Simulation summary

Within BLYP, GdPdBi [F-43m] is found to have an enthalpy of formation of -0.96 eV per atom. As2 Na2 O1 Ti2 [I4/mmm] was studied in r2SCAN, where its P-wave velocity equals 5.47 km s⁻¹, its shear sound velocity equals 3.17 km s⁻¹ and its Debye temperature TD equals 390 K. Within optB88-vdW, claudetite (diarsenic trioxide) [P2₁/c] is found to have a volume per atom of 15.9 Å^3/atom. In experiments on it, the volume is 16.25 Å³/atom (100 K, diffraction). bertrandite (Be₄Si₂O₇(OH)₂) was studied in r2SCAN, where its enthalpy of formation equals -2.67 eV per atom. Within revPBE+D3, calcite (calcium carbonate) is found to have an elastic constant C33 of 80.1 GPa, an elastic constant C44 of 33.6 GPa and an elastic constant C66 of 45.3 GPa. In experiments on it, the C33 is 85.57 GPa (calcite, single crystal, 300 K), the C44 is 32.7 GPa (calcite, single crystal, 298 K) and the C66 is 43.3 GPa (calcite, single crystal). Within PBE+D3, BaV2O5(SeO3) [Pnma] is found to have a volume per atom of 14.2 Å^3/atom. As measured, BaV2O5(SeO3) (Pnma) has a volume of 14.02 Å³/atom (296 K, diffraction). Within AM05, filled skutterudite LaRu₄P₁₂ is found to have a lattice parameter along the a axis of 8.011 Å. In experiments on it, a = 8.056 Å. Within r2SCAN, Ir2 La1 [Fd-3m] is found to have a lattice parameter along the a axis of 7.710 Å. When it is measured, a = 7.686 Å (C15 Cu2Mg type). Within B3LYP, InTe [Fm-3m] is found to have an enthalpy of formation of -0.33 eV per atom. Experimentally, InTe (I4/mcm) has a formation enthalpy of -71.2 kJ/mol (298.15 K, direct synthesis in a calorimetric bomb). Within HSE06, gurimite (barium orthovanadate) is found to have a volume per atom of 15.9 Å^3/atom. In the lab, it shows a volume of 15.88 Å³/atom (diffraction). beryllium aluminum oxide (BeAl₂O₄) [Pnma] was studied in r2SCAN, at 300 K with vibrations, where its volume per atom equals 8.2 Å^3/atom. Experiment gives it a volume of 8.14 Å³/atom (diffraction). spinel FeV₂O₄ was studied in HSE06, where its calculated minimum direct energy gap equals 2.17 eV. Heusler Co₂MnSi [Fm-3m] was studied in r2SCANh, where its enthalpy of formation equals -0.42 eV per atom. In experiments on it, the formation enthalpy is -169.6 kJ/mol (powder, 298 K, high-temperature direct synthesis calorimetry). B2 LaMg was studied in optB86b-vdW, where its volume per atom equals 30.4 Å^3/atom. In experiments on it, the volume is 31.05 Å³/atom (diffraction). marcasite-type OsAs₂ was studied in MS2, where its lattice parameter along the a axis equals 5.395 Å, its unit-cell edge length b equals 6.167 Å and its length of lattice vector c equals 2.994 Å. In experiments on it, a = 5.406, b = 6.175, c = 2.994 Å (298 K, diffraction, on the paper's own axes). half-Heusler hafnium nickel stannide was studied in revPBE, where its isotropic shear modulus equals 74.6 GPa, its polycrystalline Young's modulus E equals 186 GPa, its polycrystalline Poisson's ratio ν equals 0.244, its elastic constant C11 equals 228 GPa, its elastic constant C12 equals 67.1 GPa and its elastic constant C13 equals 67.1 GPa. Experiment gives it a shear modulus of 65.9 GPa (half-Heusler, isotropic polycrystal, printed as c44, RUS), a Young's modulus of 161.1 GPa (half-Heusler, polycrystal, hot-pressed, RUS) and a Poisson's ratio of 0.223 (half-Heusler, polycrystal, RUS).